Simulation summary

| crystal | space group | system | theory | remark | result | experiment |
|---|---|---|---|---|---|---|
| spinel CoCr$_2$O$_4$ | Fd$\bar{3}$m | - | r2SCAN+U | - | bulk modulus 198 GPa | bulk modulus = 209 GPa (powder, synchrotron XRD in diamond anvil cell) |
| Sn8SeS7 | R3 | - | r2SCAN+rVV10 | - | bulk modulus 20 GPa | - |
| AlTa3N6 | Ia-3 | - | r2SCAN+rVV10 | - | density 9.83 g/cm³; energy above competing phases 73 meV/atom; cohesive energy 7.07 eV/atom | - |
| Ti$_2$AuZnSb$_3$ | Cm | - | r2SCAN | - | largest atomic moment 0.53 μB; magnetisation 0.00 T; size of the spin polarisation at Fermi level 0.00 %; lead of parallel spins over the best other order -18 meV per magnetic atom | - |
| BeAl$_2$O$_4$ | Fd$\bar{3}$m | - | r2SCAN | - | computed band gap 7.67 eV | BeAl2O4 (Pnma): band gap = 9.0 eV (approximate value) |
| Mn3MoN4 | I-42m | - | r2SCAN | - | volume 12.3 Å³ per atom | - |
| HfO2 | Pca21 | (110) surface | r2SCAN | - | surface energy 1.76 J/m² | - |
| RuSb(001) slab | Pnma | - | r2SCAN | - | surface energy 1.48 J/m² | - |
| HgGa6SiAs8 | F-43m | - | r2SCAN+rVV10 | - | volume 23.1 Å³ per atom | - |
| Cd$_2$BeO$_3$ | C2/c | - | r2SCAN | - | net magnetic moment 0.00 μB per atom | - |
| GdCuZn$_2$Cr$_8$S$_{16}$(10$\bar{1}$1) slab | R3m | - | r2SCAN | perhaps lowered by a distortion | surface energy 0.79 J/m² | - |
| GeMo$_2$Te$_5$ | R3m | - | optB86b-vdW | - | density 7.04 g/cm³; energy above competing phases 70 meV/atom | - |